Computed values

- tetragonal AlAu<sub>2</sub>GaS<sub>4</sub> in No. 82: r2SCAN+D4 (remark: doubtful) orientationally averaged electronic relative permittivity ε<sub>r</sub>,∞ 7.617, static refractive index n(0) averaged over directions 2.760
- tetragonal AuCaSi<sub>3</sub> in No. 107, lattice fixed to that of CaCuSi<sub>3</sub>: DFT-r2SCAN electron-phonon resistivity at 300 K 18.3 μΩ-cm
- SrMoF6 in P312, -0.8% biaxial strain in the (11-20) plane: DFT-PBEsol net magnetic moment μ 0.25 Bohr magnetons per atom
- hexagonal CsLuO<sub>2</sub> in No. 194: MACE-MPA-0 (machine-learned potential) C<sub>44</sub> 31.30 GPa, Poisson's ratio ν<sub>H</sub> in the Hill approximation 0.265, polycrystalline longitudinal elastic wave velocity v<sub>l</sub> 4.447 km s⁻¹, speed of sound (shear waves, polycrystal) 2.514 km s⁻¹, θ<sub>D</sub> from the mean sound velocity 318.1 K
- Ta2NbCN2 in Pm: PET-OMat-S (machine-learned potential) (remark: without LO-TO splitting) top zone-centre optical mode 708 1/cm
- monoclinic SSe<sub>3</sub>Si<sub>2</sub> in No. 5: DFT-r2SCAN average electron effective mass 0.50 m0
- rhombohedral Pb<sub>3</sub>Se<sub>4</sub>Sn in No. 166, -3% isotropic strain within the (0001) plane: HISS theoretical band gap 0.00 eV
- GaPS2Se2 in P1: DFT-r2SCAN hole conductivity effective mass (directional harmonic mean) 0.778 m0, modulus of rigidity (Hill average) 17.09 GPa, VRH Young's modulus 41.62 GPa, Poisson's ratio ν<sub>H</sub> in the Hill approximation 0.218, polycrystalline longitudinal elastic wave velocity v<sub>l</sub> 3.624 km s⁻¹
- NaSbSe2 in R-3m, +1.5% biaxial strain in the (11-20) plane: PBEsol+D3(BJ) volume per atom 25.1 Å^3/atom
- trigonal HfS<sub>2</sub>SnTe<sub>2</sub> in No. 156: vdW-DF density of states within about 0.2 eV of the Fermi energy 0.466 states/eV per atom
- tetragonal NiTi<sub>2</sub>Zr in No. 123: DFT-PBEsol C<sub>13</sub> 101.7 GPa, C<sub>33</sub> 167.5 GPa, C<sub>44</sub> 69.45 GPa, Poisson's ratio ν<sub>H</sub> in the Hill approximation 0.311, polycrystalline longitudinal elastic wave velocity v<sub>l</sub> 5.684 km s⁻¹, speed of sound (shear waves, polycrystal) 2.975 km s⁻¹
- tetragonal AsGa<sub>4</sub>PSb<sub>2</sub> in No. 115: WC theoretical band gap 0.00 eV
- orthorhombic Al<sub>2</sub>AsIn<sub>2</sub>Sb<sub>3</sub> in No. 25: DFT-r2SCAN hole conductivity effective mass (directional harmonic mean) 0.127 m0
- cubic IrSiTa in No. 216: PET-OMAD-S (machine-learned potential) modulus of rigidity (Hill average) 57.29 GPa, VRH Young's modulus 156.0 GPa, C<sub>11</sub> 243.7 GPa, C<sub>12</sub> 160.4 GPa, C<sub>44</sub> 70.91 GPa, Poisson's ratio ν<sub>H</sub> in the Hill approximation 0.362
- tetragonal AsBaPt<sub>2</sub> in No. 122, under uniaxial strain of -2% in the [110] direction: HISS (remark: doubtful) density of states within about 0.2 eV of the Fermi energy 0.184 states/eV per atom
- open-framework Si (Si24), +1% isotropic strain within the (010) plane: DD-r2SCANH theoretical band gap 1.07 eV [experiment: unstrained Si (Cmcm): band gap 1.29 eV (powder, optical absorption edge)]
- rhombohedral Ba<sub>2</sub>LaNbO<sub>6</sub> in No. 148, -1.6% isotropic strain within the (0001) plane: MACE-MPA-0 (machine-learned potential) volume per atom 16.5 Å^3/atom [experiment: unstrained Ba2LaNbO6 (C2/m): volume 15.61 Å³/atom (300 K, diffraction)]
- RuIrCuAl3 in P2/m: SevenNet-0 (machine-learned potential) bulk modulus B 131 GPa
- CsSrScI6 in P312: DFT-PBEsol (remark: doubtful) hole conductivity effective mass (directional harmonic mean) 2.646 m0
- FePb in P6/mmm: r2SCAN+rVV10 E<sub>form</sub> 0.31 eV per atom
- orthorhombic Ag<sub>2</sub>Se<sub>4</sub>SiZn in No. 31: DFT-r2SCAN calculated density 5.378 g/cm3, mean nearest-neighbour (NN) spacing 2.386 Å, length of lattice vector a 7.756 Å, lattice parameter b 7.343 Å, c lattice constant 6.778 Å, mean bond length at the Se site for 4-fold coordination 2.519 Å
- InB3Sb2As2 in Cm: DFT-r2SCAN (remark: doubtful: differences from other cells or methods may come from unequal k-meshes, smearings or other settings; without LO-TO splitting) top zone-centre optical mode 624 1/cm
- cubic CaF<sub>6</sub>MgRb<sub>2</sub> in No. 225: DFT-PBEsol average electron effective mass 0.48 m0
- monoclinic Cl<sub>2</sub>I<sub>2</sub>PbTl<sub>2</sub> in No. 8: DFT-HSE06 E<sub>form</sub> -0.95 eV per atom
- orthorhombic GaInN<sub>5</sub>Sc<sub>3</sub> in No. 44: DFT-HSE06 calculated density 5.784 g/cm3, mean nearest-neighbour (NN) spacing 2.190 Å, length of lattice vector a 3.166 Å, lattice parameter b 4.508 Å, c lattice constant 15.67 Å, average Ga-site bond length (6 nearest neighbors) 2.197 Å
- tetragonal Cs<sub>2</sub>H<sub>4</sub>Pd in No. 136, under uniaxial strain of +1.2% in the [001] direction: DFT-r2SCAN ⟨ε<sub>⊥</sub>⟩ -0.329 %
- 3R graphite (C): TASK theoretical band gap 0.00 eV [experiment: C (phase not stated): band gap 5.47 eV (indirect)]
- trigonal N<sub>2</sub>Sc<sub>3</sub> in No. 164: DFT-r2SCAN lowest zone-center optical phonon frequency (negative if imaginary) 151.7 1/cm
- tetragonal Li<sub>2</sub>O<sub>4</sub>PTl in No. 121, under uniaxial strain of -1.5% in the [100] direction: DSH theoretical smallest direct gap 5.708 eV
- tetragonal Ca<sub>3</sub>Se<sub>4</sub>Sn in No. 123, pressure: 1 GPa: vdW-DF3-opt1 volume per atom 25.4 Å^3/atom
- tetragonal Al<sub>4</sub>RhSi<sub>2</sub>Sr in No. 123: mBEEF density of states within about 0.2 eV of the Fermi energy 0.193 states/eV per atom
- GaBrI2 in C2/m, at 4.5 GPa: DFT (LDA) volume per atom 29.6 Å^3/atom